First-principles data

[PBE] hexagonal WO3 (space group P6/mmm): volume = 15.1 Å³ per atom [experiment: volume = 14.99 Å³/atom (diffraction)]
[PET-MAD-S 1.6 (machine-learned potential)] In2AlN3 (space group Cmc2_1): volume = 13.6 Å³ per atom
[SevenNet-0+D3(BJ) (machine-learned potential)] MgCdZnO3 (space group Cm): volume = 13.4 Å³ per atom
[PET-OMat-S (machine-learned potential)] cristobalite-type BAsO4: volume = 12.0 Å³ per atom [experiment: volume = 11.26 Å³/atom (diffraction)]
[SevenNet-0 (machine-learned potential)] MnRh (space group Pm-3m): volume = 14.1 Å³ per atom [experiment: volume = 14.10 Å³/atom (diffraction)]
[PET-MAD-S 1.6 (machine-learned potential)] TaIrSi (space group Pnma): volume = 14.6 Å³ per atom [experiment: volume = 14.64 Å³/atom (diffraction)]
[MACE-MPA-0 (machine-learned potential)] VCoSi (space group Pnma): volume = 12.1 Å³ per atom [experiment: volume = 12.23 Å³/atom (293 K, diffraction)]
[PBE+D3(BJ)] alpha-SnO (space group P4/nmm): volume = 17.5 Å³ per atom [experiment: volume = 17.46 Å³/atom (diffraction)]
[PBEsol] Ga2B2N2SbAs (space group Pm): volume = 13.6 Å³ per atom
[PET-MAD-S 1.6 (machine-learned potential)] LiAg3Br4 (space group C2/m): volume = 23.4 Å³ per atom
[PBEsol] Ta3Nb4VC2N6 (space group Cm): volume = 10.5 Å³ per atom
[PBEsol] LaRu2P2 (space group I4/mmm): volume = 17.1 Å³ per atom
[PET-OMat-S (machine-learned potential)] RuPdGe2 (space group P2_1): volume = 15.0 Å³ per atom
[GFN1-xTB (tight binding)] Al6P5As (space group R3): volume = 21.4 Å³ per atom
[PET-OMat-S (machine-learned potential)] Ni2In-type Zr2Al: volume = 20.6 Å³ per atom
[PBEsol] Nb4Co4Sn3Pb (space group P-43m): volume = 17.2 Å³ per atom
[PBE] marcasite FeS2 (space group Pnnm): volume = 13.6 Å³ per atom [experiment: volume = 13.61 Å³/atom (diffraction)]
[PBE] CsVAs2Te7 (space group C2): volume = 42.9 Å³ per atom
[PBE+D3(BJ)] Hf2TiSe6 (space group R-3): volume = 23.0 Å³ per atom
[GFN1-xTB (tight binding)] PbGeSi10 (space group P1): volume = 23.6 Å³ per atom
[PBEsol] CoPtNi (space group Imm2): volume = 12.1 Å³ per atom
[MACE-MPA-0 (machine-learned potential)] 4H-Au (space group P6_3/mmc): volume = 18.1 Å³ per atom [experiment: Au (Fm-3m): volume = 16.88 Å³/atom (293 K, diffraction)]
[PBEsol] In2Ga2As3Sb (space group Cm): volume = 26.9 Å³ per atom
[SevenNet-0 (machine-learned potential)] TiTaVC3 (space group I4mm): volume = 10.2 Å³ per atom
[r2SCAN] Al5AsSb4 (space group Cm): volume = 28.1 Å³ per atom
[PBE] GeZrO4 (space group P21/m): volume = 12.0 Å³ per atom [experiment: GeZrO4 (I41/a): volume = 10.41 Å³/atom (diffraction)]
[r2SCAN] SnSiGe2 (space group P-4m2): volume = 24.8 Å³ per atom
[PET-OMAD-S (machine-learned potential)] LiMoC2 (space group R-3m): volume = 10.1 Å³ per atom
[SevenNet-0 (machine-learned potential)] Ga5Al3N3As5 (space group P3m1): volume = 18.8 Å³ per atom
[PET-MAD-S 1.6+D3(BJ) (machine-learned potential)] Na2TiMoO6 (space group R3): volume = 11.1 Å³ per atom
[LDA] AsP3 (space group R-3m): volume = 16.8 Å³ per atom
[SevenNet-l3i5 (machine-learned potential)] Mg4CdO5 (space group R-3m): volume = 10.4 Å³ per atom